HSE06 predicts that BIn3N4 (Imm2) has a calculated smallest direct gap of 0.936 eV.
PET-OMat-S (machine-learned potential) gives Al2In6O (Fm-3m) a volume of 23.1 Å³ per atom.
MACE-MPA-0 (machine-learned potential) gives Ca2O4Sn (Fddd) a volume of 15.9 Å³ per atom. In the lab, Ca2O4Sn (Pbam) shows a volume of 13.02 Å³/atom (diffraction).
WC predicts that LaNbO6Si (P-31c) has a calculated band gap of 3.19 eV.
PET-OMAD-S (machine-learned potential) predicts that GeInMg2Sr (I4mm) has a formation energy of -0.40 eV per atom.
r²SCAN gives anticotunnite GeMg2 a lattice constant a of 7.044 Å, a lattice constant b of 4.205 Å, a lattice constant c of 8.032 Å, a density of 3.385 g/cm³, a mean distance to the nearest neighbour of 2.697 Å and a shortest distance from Ge to its first shell of neighbours of 2.644 Å. Measurements on GeMg2 (cubic, Fm-3m) find a density of 3.09 g/cm³.
PET-OMAD-S (machine-learned potential) gives ordered CdAlSi0.5Ge0.5O4F (C2) (-2.4% uniaxial strain along [010]) a volume of 10.9 Å³ per atom.
rev-vdW-DF2 gives SeS (P1) (+2% biaxial strain in the (001) plane) (remark: doubtful: it relaxed to a cell whose proportions differ from the given one's by over 8%) a hole mass (harmonic mean over directions) of 0.436 m_e, an energy relative to the unstrained cell of 1.008 meV/atom and a mean in-plane stress, positive in tension of 0.395 GPa.
PET-OMAD-S (machine-learned potential) gives Cu2S2SnTe (Imm2) a bulk modulus of 65 GPa.
r²SCAN predicts that Ag2FeO8Ru (I-4) has a lattice constant a of 5.057 Å, a lattice constant c of 11.45 Å, a density of 5.680 g/cm³ and a mean distance to the nearest neighbour of 1.813 Å.
GFN1-xTB (tight binding) gives ordered MoS0.5Se1.5 (P3m1) (+1.5% biaxial strain in the (0001) plane) (remark: doubtful: it relaxed to a cell whose proportions differ from the given one's by over 8%) an energy relative to the unstrained cell of 4.240 meV/atom and a mean in-plane stress, positive in tension of 2.285 GPa.
HSE06+D3(BJ) gives P (Pa-3) (at 4.5 GPa) a calculated band gap of 0.00 eV. When P (orthorhombic black phosphorus (A17), Cmce) at ambient pressure is measured, the band gap is 0.35 eV.